DFT results

LiRh2P (Fm-3m) by PBEsol, at 300 K with vibrations -> vibrationally corrected PBEsol equilibrium volume at room temperature 11.64 Å³ per atom
Yb3Mg (#221) by PBEsol, at 300 K with vibrations -> vibrationally corrected PBEsol equilibrium volume at room temperature 30.67 Å³ per atom
CsAgCl2 (#129) by PBEsol, at 300 K with vibrations -> vibrationally corrected PBEsol equilibrium volume at room temperature 31.28 Å³ per atom [measured: CsAgCl2 (Cmcm): volume 29.84 Å³/atom (diffraction)]
SmHfN2 (#166) by PBEsol, at 300 K with vibrations -> vibrationally corrected PBEsol equilibrium volume at room temperature 13.34 Å³ per atom
ZrPdP (#62) by PBEsol, at 300 K with vibrations -> vibrationally corrected PBEsol equilibrium volume at room temperature 15.66 Å³ per atom
BeSi2As2 (#119) by PBEsol, at 300 K with vibrations -> vibrationally corrected PBEsol equilibrium volume at room temperature 19.13 Å³ per atom
LuRh2In (Fm-3m) by PBEsol, at 300 K with vibrations -> vibrationally corrected PBEsol equilibrium volume at room temperature 17.15 Å³ per atom
Li4SrP2 (R-3m) by PBEsol, at 300 K with vibrations -> vibrationally corrected PBEsol equilibrium volume at room temperature 17.73 Å³ per atom
NbZnSb (#129) by PBEsol, at 300 K with vibrations -> vibrationally corrected PBEsol equilibrium volume at room temperature 18.94 Å³ per atom
K2P3 (#69) by PBEsol, at 300 K with vibrations -> vibrationally corrected PBEsol equilibrium volume at room temperature 28.93 Å³ per atom
Ta2MoB2 (#127) by PBEsol, at 300 K with vibrations -> vibrationally corrected PBEsol equilibrium volume at room temperature 12.03 Å³ per atom
YAlSi (#63) by PBEsol, at 300 K with vibrations -> vibrationally corrected PBEsol equilibrium volume at room temperature 19.38 Å³ per atom [measured: volume 19.57 Å³/atom (diffraction)]